Simulation summary

At the RPBE level, GaNbCGe (#160) (remark: doubtful: it includes the strain energy of another functional's geometry) shows a formation energy from the elements of 0.26 eV atom⁻¹.

According to GW (G0W0@PBE), Sr3AsSb (#221) (at 2 GPa) has a calculated E_g^dir of 0.779 eV.

According to LAK, LiCd3 (#225) (at 3 GPa) has a calculated bandgap energy of 0.00 eV.

According to WC, PbSi11 (#156) has a calculated bandgap energy of 0.00 eV.

At the SevenNet-l3i5 (machine-learned potential) level, R-niobium pentoxide (+0.5% uniaxial strain along [010]) shows an energy relative to the unstrained structure of 0.208 meV/atom and a uniaxial stress σ (positive in tension) of 0.935 GPa.

As measured, unstrained MoN (hexagonal, ordered, P63mc) has a band gap of 0 eV (a metal, no gap). According to PBE, molybdenum mononitride (#194) (+1.6% uniaxial strain along [11-20], other dimensions held) has a calculated bandgap energy of 0.00 eV.

Measurements on Te (P3121) find a highest zone-centre phonon of 141 cm⁻¹ (Raman at room temperature). According to PBE+D3(BJ), t-tellurium (remark: without LO-TO splitting) has an ω_max(Γ) of 126 cm⁻¹.

According to PBEsol, MoNbS4 (#65) has an atomic volume of 18.8 Å3/atom.

According to revPBE, BaCaNb2O6 (#123) (-4.5% biaxial strain in the (001) plane, other dimensions held) has an energy relative to the unstrained structure of 81.65 meV/atom and a mean in-plane stress σ_∥ (positive = tensile) of -24.34 GPa.

According to r2SCAN, ScPb2NbO6 (#25) (-4.5% biaxial strain in the (010) plane, other dimensions held) has a hole effective mass (harmonic mean over directions) of 0.477 m_0.

At the PBE level, AgCu11Al4 (#115) (+0.5% biaxial strain in the (001) plane) shows a density of states N(E) averaged over approximately E_F ± 0.4 eV of 0.306 states/eV per atom and a mean in-plane stress σ_∥ (positive = tensile) of 0.750 GPa.

According to PBE, Pt3In3BC (#38) has an atomic volume of 21.5 Å3/atom.

At the PBE level, YAgOS (I-4m2) (at 6 GPa) (remark: without LO-TO splitting) shows an ω_max(Γ) of 411 cm⁻¹.

At the PBEsol level, LaSbFe2O6 (#155) shows an atomic volume of 11.0 Å3/atom.

According to rigid-ion Morse (force field), zinc zirconate (#161) has an atomic volume of 11.5 Å3/atom.

At the MACE-MPA-0 (machine-learned potential) level, RuIr3GeSi3 (#146) shows an elastic modulus C44 of 91.78 GPa, a Poisson's ratio ν_H in the Hill approximation of 0.346, a longitudinal wave velocity of the polycrystalline aggregate of 5.793 km s⁻¹, a polycrystalline transverse sound velocity of 2.811 km s⁻¹ and a Debye temperature derived from elastic moduli of 395.4 K.

As measured, Fe (Im-3m) has a volume of 11.78 Å³/atom (diffraction). According to LDA, alpha-iron has an atomic volume of 10.5 Å3/atom.

In the lab, InTe (P63/mmc) shows a band gap of 1.8 eV (film, 2 layers, scanning tunnelling spectroscopy). At the PBE+D3(BJ) level, InTe (P63/mmc) (+0.8% uniaxial strain along [11-20]) shows a calculated E_g^dir of 0.264 eV.

According to PBEsol, TiSi4C5 (#160) has a calculated bandgap energy of 0.89 eV.

According to PBEsol+D3, MgCdZn2O4 (#38) has a K_0 of 125 GPa.

According to SevenNet-0 (machine-learned potential), GaB2N2P (#38) (remark: doubtful: it includes the strain energy of another functional's geometry) has a formation energy from the elements of -0.25 eV atom⁻¹.

According to SevenNet-0 (machine-learned potential), HfTa3C4 (#221) (+1% biaxial strain in the (111) plane) (remark: without LO-TO splitting) has an ω_max(Γ) of 579 cm⁻¹.

According to PET-MAD-S 1.6 (machine-learned potential), TiVZn6 (#123) (+0.5% uniaxial strain along [110]) has an atomic volume of 14.0 Å3/atom.

According to PBEsol, Ca2CuO2Cl2 (I4/mmm) (+2.4% biaxial strain in the (001) plane, other dimensions held) has a mean nearest-neighbour distance of 2.332 Å, a shortest O nearest-neighbour distance of 1.961 Å and a maximum first-shell bond length around oxygen of 1.961 Å.